First-principles data

According to r2SCAN0, an erbium-for-titanium substitution (6-fold site) in bronze-phase TiO2 (sublattice concentration 1/12) (remark: doubtful) has a computed widest gap in the density of states around EF of 3.286 eV. In the lab, TiO2 (TiO2 (B), C2/m) shows a band gap of 3.0 eV (n-type).
At the mBEEF level, a neutral missing zinc atom in ZnTa2N4 in Fd-3m (supercell size: 28 atoms) shows a computed widest gap in the density of states around EF of 0.574 eV and a computed HOMO-LUMO gap of 0.000 eV.
At the AK13 level, CsAuZnTe2 in Cmme shows a computed widest gap in the density of states around EF of 2.199 eV and a computed HOMO-LUMO gap of 2.199 eV.
According to optB88-vdW, Bi substituting for Te (site 7 of 7) in Cd2Zn5Te7 in P1 (1 in 14) has a computed widest gap in the density of states around EF of 0.546 eV and a computed HOMO-LUMO gap of 0.000 eV.
According to HISS, In5Al2As7 in I-4m2 has a computed widest gap in the density of states around EF of 1.390 eV and a computed HOMO-LUMO gap of 1.390 eV.
According to r2SCAN-L, ZrSnSe4 in I-4 has a computed widest gap in the density of states around EF of 1.118 eV and a computed HOMO-LUMO gap of 1.118 eV.
According to r2SCAN+rVV10, a neutral hydrogen interstitial defect in Pb5ZnS5Te in P1 (supercell size: 24 atoms) has a computed widest gap in the density of states around EF of 0.964 eV and a computed HOMO-LUMO gap of 0.000 eV.
At the r2SCAN+D3(BJ) level, rhombohedral LaGaO3 in R-3c shows a computed widest gap in the density of states around EF of 4.551 eV and a computed HOMO-LUMO gap of 4.551 eV. Measurements on LaGaO3 (Pnma) find a band gap of 4.4 eV.